According to r²SCAN, PbCu2As2 [I-42d] has a density of 7.418 g/cm3, an average nearest-neighbor distance of 2.461 Å, a lattice parameter a of 7.277 Å, a c of 8.187 Å and a ⟨d_NN⟩ (Pb site, 4-fold coordination) of 2.813 Å.
According to r²SCAN, Pd2B [Pnnm] (at 4 GPa) has a volume per atom of 12.5 Å^3/atom. Experiment gives Pd2B (Pnnm) at ambient pressure a volume of 12.47 Å³/atom (diffraction).
At the RPA@r2SCAN level, CrP2 (chromium diphosphide) [P-6m2] shows an E_form of -0.35 eV per atom.
At the r²SCAN level, Sr4CaO5 [I4/m] shows a Debye temperature Θ_D from the average sound velocity of 473.8 K.
At the HSE06 level, Cs2InH4F [P4/mmm] shows a volume per atom of 23.2 Å^3/atom.
According to SevenNet-l3i5+D3(BJ) (machine-learned potential), TiScY2O6 [R-3] (remark: without LO-TO splitting) has a maximum zone-center phonon frequency (no LO-TO splitting) of 602 cm⁻¹.
According to LDA, CaTiO3 [P4mm] (remark: doubtful) has a direction-averaged hole mass m_h (harmonic mean) of 1.465 m₀.
At the LAK level, Hg8SeTe7 [Pmm2] (remark: doubtful: it includes the strain energy of another functional's geometry) shows an E_form of -0.01 eV per atom.
According to PET-MAD-S 1.6 (machine-learned potential), ZrNbSi2Bi2 [P4mm] (-2.4% uniaxial strain along [001]) has an energy difference ΔE with respect to the unstrained lattice of 3.496 meV atom⁻¹ and a longitudinal stress in uniaxial tension (+) or compression (−) of -2.441 GPa.
At the LDA level, C7H5P [Pc] (on the lattice of C7H5As) shows a CBM effective mass of 2.87 m₀.
At the PET-OMat-S (machine-learned potential) level, Na3BrI2 [P1] (Cm order with 56% unlike pairs) shows a volume per atom of 42.5 Å^3/atom.
At the mBJ level, TiZrGe2O8 [I-4] (+2.4% biaxial strain in the (001) plane) (remark: doubtful) shows a CBM effective mass of 4.59 m₀.